Crystal & Symmetry & System & experimental value & Method & Remark & Result \\
\hline
AlGaP2 & Pmc2_1, #26 & - & - & PBEsol & - & atomic volume 20 Å³/atom \\
Sn2Ge2AsS2Cl & Pm, #6 & - & - & rev-vdW-DF2 & - & atomic volume 24 Å³/atom \\
IrNiGeSi & Pmc21 & (010) surface, 5.9 Å film & - & r2SCAN & doubtful & average DOS within approximately ±0.2 eV of the Fermi level 0.511 states/eV per atom \\
Zn7MgCd2Te10 & Pm, #6 & - & - & SevenNet-l3i5 (machine-learned potential) & - & Hill shear modulus 16.72 GPa; VRH Young's modulus 44.07 GPa; highest zone-center phonon frequency of the computed cell 253.1 cm-1; ΔH_mix relative to CdZn4Te5 (R3m) and CdMg4Te5 (R3m) 3.005 meV atom⁻¹ \\
ReLi2Na3O6 & C2, #5 & - & - & PBEsol & - & lattice parameter along the a axis 5.392 Å; cell length b 9.460 Å; cell length c 5.531 Å \\
In2Al2PAs2Sb & Cmmm, #65 & - & - & LDA & doubtful: it includes the strain energy of another functional's geometry & ΔH_mix relative to In4PAs2Sb (Cmmm) and Al4PAs2Sb (Cmmm) 58.38 meV atom⁻¹ \\
vacancy-ordered double perovskite SnCs2Br6 & - & (111) slab, 18.7 Å thin film & - & PBE+D3 & doubtful: it includes the strain energy of another functional's geometry & E_surf 0.2 J m⁻² \\
Ti3Se2Te4 & P3m1 & Cl substituting for Se (site 1 of 2), 1 in 8 & - & PBE+D3(BJ) & - & lattice parameter along the a axis 3.618 Å; cell length c 18.83 Å; ⟨dNN⟩ (dopant site, 3-fold coordination) 2.532 Å; relative change in volume per atom 0.195 % \\
AlNaSi & - & (100) film, ~8 Å thick, outermost Al replaced by Sn & - & LDA & doubtful & average DOS within approximately ±0.2 eV of the Fermi level 0.159 states/eV per atom \\
Ga2CS & R3m, #160 & (11-20) slab, 10.5 Å thin film & - & r2SCAN & doubtful: it includes the strain energy of another functional's geometry & E_surf 1.1 J m⁻² \\
CsKPb2Br6 & Amm2 & - & - & PET-MAD-S 1.6 (machine-learned potential) & - & E_f -1.6 eV/atom \\
In4AlP2As3 & I-4m2 & (100) surface, 4.2 Å film & - & vdW-DF-cx & - & CBM depth below vacuum 3.5 eV \\
BiTlSe2 & R-3m, #166 & - & a = 4.25 Å (X-ray diffraction) & PBE & - & lattice parameter along the a axis 4.317 Å; cell length c 22.91 Å \\
K2PbPCl & Cmmm & (100) surface, 9.8 Å film & - & SCAN & doubtful: it includes the strain energy of another functional's geometry & E_surf 0.1 J m⁻² \\
ScAlO3 & C2/m, #12 & - & - & PBEsol & - & mean Al–neighbor distance (4 nearest neighbors) 1.787 Å \\
Na2H6SeSO10 & P1, #1 & - & - & MACE-MPA-0 (machine-learned potential) & - & Hill shear modulus 10.90 GPa; VRH Young's modulus 28.13 GPa; highest zone-center phonon frequency of the computed cell 3500 cm-1; ΔH_mix relative to NaH3SO5 (Cc) and NaH3SeO5 (Cc) 1.674 meV atom⁻¹; Poisson's ratio from the Hill-averaged bulk and shear moduli 0.290; vL (polycrystal) 4.060 km/s \\
Al2NiRu & P4/mmm, #123 & - & - & PBE & - & lowest zone-centre optic mode frequency (negative when imaginary) 167.9 cm-1 \\
CdPbSeTe & R3m, #160 & Sb substituting for Se, site fraction 1/7 & - & r²SCAN+rVV10 & doubtful: it includes the strain energy of another functional's geometry & substitution energy E_sub 1.6 eV \\
xenotime-type ScAsO4 & - & - & - & PBE & - & E_f -2.2 eV/atom \\
V4TiSi3 & I4/mcm, #140 & (101) slab, 8.5 Å thin film & - & PBE & - & average DOS within approximately ±0.2 eV of the Fermi level 0.847 states/eV per atom \\
SnTi3 & Pm-3m, #221 & - & - & LDA & - & calculated band gap Eg 0.0 eV \\
ZnGeN2 & R3m, #160 & C substituting for N (next to 1 Ge and 3 Zn), at a (0001) biaxial strain of -0.8% (ordered structure's axes), site fraction 1/14 & - & PBE+D3 & doubtful: the moment doesn't fit the electron count, so bands are partly filled on this k-mesh & total magnetic moment per cell 0.693 μ_B; maximum local spin moment 0.199 μ_B \\
Bi2Sb2Se3S3 & Cm, #8 & - & - & HSE06@PBE & - & calculated band gap Eg 0.7 eV \\
SnPbTe2 & - & (110) film, parent-cubic {100} orientation, thickness of about 10 Å, with replacement of the outermost tin by germanium & - & PBEsol & - & calculated direct band gap 0.463 eV \\
GaInPSb & P3m1, #156 & neutral Ga vacancy (site 3 of 3), supercell size: 36 atoms & - & PBE & doubtful: the moment doesn't fit the electron count, so bands are partly filled on this k-mesh & calculated HOMO-LUMO gap 0.000 eV \\
MoB4 & Immm, #71 & - & - & PET-OMat-S (machine-learned potential) & without LO-TO splitting & ω_max(Γ) 824 cm-1 \\
GaTe & - & neutral Te on the Ga site (site 2 of 3) in a sheet, supercell size: 36 atoms & - & PBEsol & doubtful & CBM depth below vacuum 4.4 eV \\
BaGa5 & P6/mmm & - & - & r2SCAN & doubtful & average DOS within approximately ±0.4 eV of the Fermi level 0.422 states/eV per atom \\
MgSnO2 & P2_1/m, #11 & neutral O vacancy (next to 3 Mg and 1 Sn), 32-site supercell, all Δμ = 0 relative to the elemental phases & - & SevenNet-l3i5+D3(BJ) (machine-learned potential) & - & energy of formation 4.6 eV \\
AlIn2P2As & Cm, #8 & (010) slab, 8.2 Å thin film & - & PBEsol & - & CBM depth below vacuum 4.0 eV \\
Pb2SSe & R-3m, #166 & - & PbS0.5Se0.5 (alloy, Fm-3m): band gap = 0.33 eV (300 K) & PBEsol & - & calculated band gap Eg 0.2 eV \\
C & R-3m, #166 & sheet, N = 2 layers & C (graphene, P6/mmm): electron affinity = 4.6 eV (monolayer) & r2SCAN & doubtful: the k-points may have missed a band edge, or a crossing of bands & CBM depth below vacuum 4.3 eV \\